Hf3(CN2)F10 (C2/m) | r2SCANh | high-frequency relative permittivity: 2.30 | lowest zone-center optical phonon frequency: 27 cm-1 | highest Γ-point phonon frequency including LO–TO splitting: 2326 cm-1
pseudobrookite-type Sc2TiO5 | r2SCAN meta-GGA | high-frequency relative permittivity: 4.44 | lowest zone-center optical phonon frequency: 103 cm-1 | highest Γ-point phonon frequency including LO–TO splitting: 862 cm-1 | lowest IR-active phonon frequency: 145 cm-1 | static birefringence Δn(0): 1.55
TaOBr3 (tantalum oxytribromide) (P42/m) | r2SCAN meta-GGA | high-frequency relative permittivity: 3.52 | lowest zone-center optical phonon frequency: 15 cm-1 | highest Γ-point phonon frequency including LO–TO splitting: 752 cm-1 | mean wavenumber of the polar vibrational modes: 57 cm-1
V2O5 (vanadium pentoxide) (I4/mmm) | r2SCAN meta-GGA | high-frequency relative permittivity: 8.39; vs lab value: V2O5 (Pmmn): electronic permittivity = 4
K3Bi3Ti4V2O18 (P2) | HSE06, on the structure from r2SCAN | high-frequency relative permittivity: 4.58
Cs7Li4TlTa4O16 (P1) | r2SCANh | high-frequency relative permittivity: 2.89 | lowest zone-center optical phonon frequency: 17 cm-1 | highest Γ-point phonon frequency including LO–TO splitting: 887 cm-1
Rb4Hf4Ge3O16 (Pba2) | r2SCANh | high-frequency relative permittivity: 2.50 | lowest zone-center optical phonon frequency: 20 cm-1 | highest Γ-point phonon frequency including LO–TO splitting: 859 cm-1
wurtzite zinc telluride | HSEsol | high-frequency relative permittivity: 7.32 | lowest zone-center optical phonon frequency: 42 cm-1 | highest Γ-point phonon frequency including LO–TO splitting: 212 cm-1; vs lab value: ZnTe (F-43m): electronic permittivity = 7.28
HgBe3Te4 (C2) | HSEsol | high-frequency relative permittivity: 7.81 | lowest zone-center optical phonon frequency: 43 cm-1 | highest Γ-point phonon frequency including LO–TO splitting: 507 cm-1
BaZn(O2)2 (F222) | HSE06 hybrid DFT | high-frequency relative permittivity: 3.25 | lowest zone-center optical phonon frequency: 48 cm-1 | highest Γ-point phonon frequency including LO–TO splitting: 951 cm-1
NaAu3Ga4S8 (C2) | r2SCANh | high-frequency relative permittivity: 5.10 | lowest zone-center optical phonon frequency: 17 cm-1 | highest Γ-point phonon frequency including LO–TO splitting: 412 cm-1
FeGaF5 (C2/m) | HSE06, on the structure from r2SCAN+U | high-frequency relative permittivity: 2.19
Nb2VO4 (Pnnm) | PBEsol+U, on the structure from r2SCAN+U | high-frequency relative permittivity: 10.04
Bi3NbO7 (P21) | HSE06 hybrid DFT | high-frequency relative permittivity: 5.44 | lowest zone-center optical phonon frequency: 51 cm-1 | highest Γ-point phonon frequency including LO–TO splitting: 862 cm-1
β-lutetium borate | PBE0 | high-frequency relative permittivity: 3.11 | lowest zone-center optical phonon frequency: 109 cm-1 | highest Γ-point phonon frequency including LO–TO splitting: 1399 cm-1
Y7Ac8ScO24 (P-1) | r2SCAN meta-GGA | high-frequency relative permittivity: 4.18 | lowest zone-center optical phonon frequency: 56 cm-1 | highest Γ-point phonon frequency including LO–TO splitting: 620 cm-1 | mean wavenumber of the polar vibrational modes: 107 cm-1
MgZr4N6 (C2/m) | HSE06 hybrid DFT | high-frequency relative permittivity: 7.91 | lowest zone-center optical phonon frequency: 101 cm-1 | highest Γ-point phonon frequency including LO–TO splitting: 727 cm-1
BiTiF7 (P21) | r2SCAN meta-GGA | high-frequency relative permittivity: 2.83 | lowest zone-center optical phonon frequency: 55 cm-1 | highest Γ-point phonon frequency including LO–TO splitting: 703 cm-1 | mean wavenumber of the polar vibrational modes: 107 cm-1
Cs6Lu8O12(O2)3 (P-1) | r2SCAN meta-GGA | high-frequency relative permittivity: 3.46 | lowest zone-center optical phonon frequency: 11 cm-1 | highest Γ-point phonon frequency including LO–TO splitting: 886 cm-1
TiGeO4 (P21/c) | r2SCAN meta-GGA | high-frequency relative permittivity: 5.56 | lowest zone-center optical phonon frequency: 67 cm-1 | highest Γ-point phonon frequency including LO–TO splitting: 822 cm-1 | lowest IR-active phonon frequency: 67 cm-1 | static birefringence Δn(0): 7.97
maricite sodium iron phosphate | HSE06, on the structure from r2SCAN+U | high-frequency relative permittivity: 2.86
Sr2HfSi2O8 (R-3m) | r2SCAN meta-GGA | high-frequency relative permittivity: 3.64
Ti3Ge2O10 (Cmm2) | HSE06 hybrid DFT | high-frequency relative permittivity: 5.14 | lowest zone-center optical phonon frequency: -83 cm-1 | highest Γ-point phonon frequency including LO–TO splitting: 839 cm-1
TaO2Br (tantalum dioxybromide) (Cmcm) | r2SCAN meta-GGA | high-frequency relative permittivity: 4.36 | lowest zone-center optical phonon frequency: -40 cm-1 | highest Γ-point phonon frequency including LO–TO splitting: 857 cm-1
KBa5Hf5NbO18 (Pmmm) | r2SCAN meta-GGA | high-frequency relative permittivity: 4.42 | minimum optical vibrational frequency: 69 cm-1 | highest Γ-point phonon frequency including LO–TO splitting: 825 cm-1
Hf7TiO16 (F-43m) | DFT (PBEsol) | high-frequency relative permittivity: 5.40 | lowest zone-center optical phonon frequency: 87 cm-1 | highest Γ-point phonon frequency including LO–TO splitting: 748 cm-1 | mean wavenumber of the polar vibrational modes: 166 cm-1
W5TeO18 (P-3) | r2SCAN+U | high-frequency relative permittivity: 6.40 | minimum optical vibrational frequency: -182 cm-1 | highest Γ-point phonon frequency including LO–TO splitting: 1055 cm-1 | highest principal index of refraction: 2.54 | maximum principal-axis Born charge Z* for W: 11.34 e
CaTi2O5 (Cmcm) | r2SCAN meta-GGA | high-frequency relative permittivity: 5.13 | lowest zone-center optical phonon frequency: 109 cm-1 | highest Γ-point phonon frequency including LO–TO splitting: 815 cm-1 | mean wavenumber of the polar vibrational modes: 192 cm-1 | smallest eigenvalue of the total (electronic + ionic) static dielectric tensor: 25.2
GaAl3P2S3 (P21) | r2SCANh | high-frequency relative permittivity: 5.60 | lowest zone-center optical phonon frequency: 87 cm-1 | highest Γ-point phonon frequency including LO–TO splitting: 559 cm-1
GdTiMoO6 (P21/c) | HSE06, on the structure from r2SCAN+U | high-frequency relative permittivity: 5.53
CaMo2O7 (P21) | r2SCANh | high-frequency relative permittivity: 2.70 | lowest zone-center optical phonon frequency: 38 cm-1 | highest Γ-point phonon frequency including LO–TO splitting: 1031 cm-1
Bi2Ti2O7 (P21) | r2SCANh | high-frequency relative permittivity: 5.77 | lowest zone-center optical phonon frequency: 39 cm-1 | highest Γ-point phonon frequency including LO–TO splitting: 863 cm-1